r²SCAN gives monoclinic Fe$_2$Sb$_2$O$_7$ (C2/m) (same cell size and shape as Fe$_2$As$_2$O$_7$) (remark: doubtful: it relaxed to a cell whose proportions differ from the given one's by over 8%; without LO-TO splitting) a highest Γ-point phonon frequency of 932 1/cm.
vdW-DF2 predicts that rhombohedral Sr$_2$AuO$_2$I (R-3m) (remark: without LO-TO splitting) has a highest Γ-point phonon frequency of 514 1/cm.
optB86b-vdW predicts that hcp platinum (P6$_3$/mmc) (remark: without LO-TO splitting) has a highest Γ-point phonon frequency of 177 1/cm.
HSE predicts that rhombohedral Ba$_2$CoSn (R3m) (remark: without LO-TO splitting) has a highest Γ-point phonon frequency of 147 1/cm.
r2SCAN+D3(BJ)-ATM predicts that orthorhombic ordered Cs$_{0.5}$Rb$_{0.5}$LiZnO$_2$ (C222) (+2% strain along the [001] axis, no transverse cell relaxation) (remark: without LO-TO splitting) has a highest Γ-point phonon frequency of 559 1/cm.
B3LYP gives CsIrTe2 (P63/mmc) (remark: without LO-TO splitting) a highest Γ-point phonon frequency of 169 1/cm.
r²SCAN gives TiNi2 (Fd-3m) (+1.6% uniaxial strain along [001], other dimensions held) (remark: without LO-TO splitting) a highest Γ-point phonon frequency of 400 1/cm.
GGA-PBEsol predicts that rocksalt magnesium sulfide (Fm-3m) (remark: without LO-TO splitting) has a highest Γ-point phonon frequency of 243 1/cm. Experiment gives it a highest zone-centre phonon of 240 cm⁻¹ (infrared spectroscopy).
GGA-PBEsol gives orthorhombic MgZr$_3$N (Pmmm) (remark: without LO-TO splitting) a highest Γ-point phonon frequency of 584 1/cm.
GGA-PBEsol gives BaCdO2 (P3121) (remark: without LO-TO splitting) a highest Γ-point phonon frequency of 538 1/cm.
PET-OMAD-S (machine-learned potential) gives IrRbS2 (R3m, #160) (at the lattice parameters of CsIrS2) (remark: without LO-TO splitting) a highest Γ-point phonon frequency of 332 1/cm.
SevenNet-0 (machine-learned potential) gives tetragonal LaY$_4$Au (P4/mmm) (remark: without LO-TO splitting) a highest Γ-point phonon frequency of 139 1/cm.
GGA-PBEsol gives trigonal Cs$_3$ClBr$_2$ (P-3m1) (remark: without LO-TO splitting) a highest Γ-point phonon frequency of 124 1/cm.
rVV10 gives monoclinic AlBiSe (P2$_1$/m) (remark: without LO-TO splitting) a highest Γ-point phonon frequency of 365 1/cm.
r²SCAN gives HfTa2Nb2 (C2/m) (on the lattice of TiTa2Nb2) (remark: without LO-TO splitting) a highest Γ-point phonon frequency of 172 1/cm.
MACE-MPA-0 (machine-learned potential) gives tetragonal LaPdSi (I4$_1$md) (remark: without LO-TO splitting) a highest Γ-point phonon frequency of 270 1/cm.
HSE06+D3(BJ) predicts that TiSe2 (P63mc) (remark: without LO-TO splitting) has a highest Γ-point phonon frequency of 352 1/cm.
SevenNet-0 (machine-learned potential) predicts that hexagonal Zr$_3$PtPd$_2$Al$_3$ (P-62m) (remark: without LO-TO splitting) has a highest Γ-point phonon frequency of 295 1/cm.
r²SCAN gives Rb2Ag2SeTe (P-6m2) (-1% biaxial strain in the (10-10) plane) (remark: without LO-TO splitting) a highest Γ-point phonon frequency of 158 1/cm.
PET-OMAD-S (machine-learned potential) predicts that rhombohedral ordered CdS$_{0.4}$Se$_{0.6}$ (R3m) (remark: without LO-TO splitting) has a highest Γ-point phonon frequency of 287 1/cm.
Stillinger-Weber (force field) predicts that tetragonal ordered CdS$_{0.8}$Te$_{0.2}$ (I-4) (remark: without LO-TO splitting) has a highest Γ-point phonon frequency of 372 1/cm.
r²SCAN gives rhombohedral In$_7$PAs$_5$Sb (R3m) (remark: without LO-TO splitting) a highest Γ-point phonon frequency of 310 1/cm.
SevenNet-0 (machine-learned potential) predicts that tetragonal BaMgIn$_3$ (I-4m2) ((001) biaxial strain, ε$_∥$ = +1%, ε$_⊥$ = 0) (remark: without LO-TO splitting) has a highest Γ-point phonon frequency of 163 1/cm.
HSE gives tetragonal CaCdGa$_3$ (I-4m2) (remark: without LO-TO splitting) a highest Γ-point phonon frequency of 248 1/cm.